First-principles data

Within LDA, ZrHfC2 (space group R-3m) is found to have a density of states within about 0.2 eV of the Fermi energy of 0.151 states/eV per atom and an average band velocity magnitude at EF of 5.749 10⁵ m/s.
Within MACE-MPA-0+D3(BJ) (machine-learned potential), BaCaHf2O6 (space group I-42m) is found to have an E_form of -3.59 eV/atom.
Within GGA-PBE, a (110)-oriented surface of Ta2O5 (space group Cmmm) (11.0 Å film) (remark: doubtful: it includes the strain energy of another functional's geometry) is found to have a surface energy per unit area of 0.49 J m⁻².
Gallium at the germanium position in GeSi5 (space group C2/m) (1 in 6) was studied in LDA (remark: doubtful: it includes the strain energy of another functional's geometry), where its energy of substitution equals 0.45 eV.
Within r²SCAN, a (110)-oriented surface of LiAsSe2 (space group C2/m) (21.6 Å film) (remark: doubtful: the cells may differ in a second way, such as a distortion that only some of them made, so their differences needn't come from the stated change) is found to have a surface energy per unit area of 0.08 J m⁻².
The (110) surface of BeZnO2 (space group I-42d) (6.1 Å film) was studied in HSE06@PBE, where its calculated band gap Eg equals 4.38 eV.
beta-Sn (space group I41/amd) was studied in r²SCAN+rVV10, where its density of states within about 0.2 eV of the Fermi energy equals 0.437 states/eV per atom and its average band velocity magnitude at EF equals 13.35 10⁵ m/s.
Within GGA-PBE, a (010)-oriented surface of Cd3SSeTe (space group Imm2) (8.8 Å film) is found to have a surface energy per unit area of 0.24 J m⁻².
Within GGA-PBE, a (11-20)-oriented surface of ordered In0.5Al0.5Sb (space group R3m) (9.0 Å film) (remark: doubtful: it includes the strain energy of another functional's geometry) is found to have a surface energy per unit area of 0.44 J m⁻².
Tin at the sodium position in rock-salt NaH (1 in 16) was studied in SCAN (remark: doubtful: it includes the strain energy of another functional's geometry), where its energy of substitution equals 3.78 eV.
A (001)-oriented surface of low cristobalite (SiO2) (15.8 Å film) was studied in r²SCAN, where its calculated lowest direct band-gap energy E_dir equals 4.522 eV. Experiment gives bulk SiO2 (P42/mnm) an optical gap of 8.75 eV (single crystal, 290 K, optical absorption threshold).
Within PBE+D3, a (11-20)-oriented surface of BAlP2 (space group R3m) (3.5 Å film) is found to have a valence band maximum below the vacuum level of 5.67 eV.
Within GGA-PBEsol, a neutral sulfur vacancy defect in KAuS (space group Cmcm) (24-atom cell, from the pure elements) is found to have an energy of formation of 2.28 eV.
A (100)-oriented surface of ThPd2Si2 (space group I4/mmm) (8.4 Å film) was studied in LDA, where its WF equals 4.35 eV.
Within GGA-PBEsol, a neutral indium vacancy defect in ordered In0.5Al1.5O3 (space group R3) (40-atom cell) is found to have an average outward breathing displacement of the defect's nearest neighbours of 0.082 angstrom and a maximum atomic displacement in the host lattice of 0.244 angstrom.
Within r²SCAN+D3(BJ)-ATM, a two-dimensional structure of WSeS (space group C2/m) (4 layers) is found to have a cleaving energy of 0.33 J m⁻².
Ga3AlIn2Sb6 (space group Cm) was studied in GGA-PBEsol (remark: doubtful: the cells may differ in a second way, such as a distortion that only some of them made, so their differences needn't come from the stated change), where its mean atomic volume equals 24.2 Å³ per atom.
Within PW91, a (0001)-oriented surface of Au2Cu (space group P-3m1) (13.2 Å film) (remark: doubtful: the k-mesh, or the interpolation on it, may be too coarse) is found to have a density of states within about 0.2 eV of the Fermi energy of 0.286 states/eV per atom.
A (110)-oriented surface of MgO (16.5 Å film) was studied in GGA-PBE, where its surface energy per unit area equals 2.14 J m⁻². Experiment gives MgO (Fm-3m) a mean surface energy of 1 J/m² (298 K, in vacuum or inert gas).
Within HSE06@PBE, the (110) surface of HfSnO4 (space group I41md) (7.2 Å film) is found to have a calculated band gap Eg of 4.00 eV.
BN (space group Fmm2) was studied in PBE0@PBE, where its calculated band gap Eg equals 5.37 eV. Experimentally, BN (phase not stated) has a band gap of 5.9 eV (298 K).
CsMgCl3 (space group R-3m) was studied in GGA-PBE (remark: doubtful: it includes the strain energy of another functional's geometry), where its E_form equals -2.00 eV/atom.
A (0001)-oriented surface of Au2Ag (space group P-3m1) (21.1 Å film) was studied in SevenNet-0 (machine-learned potential), where its surface energy per unit area equals 0.53 J m⁻².
Within MACE-MPA-0 (machine-learned potential), niobium at the iridium position (site 1 of 2) in RuIr3O8 (space group Cmmm) (1 in 6) is found to have an energy of substitution of -4.89 eV.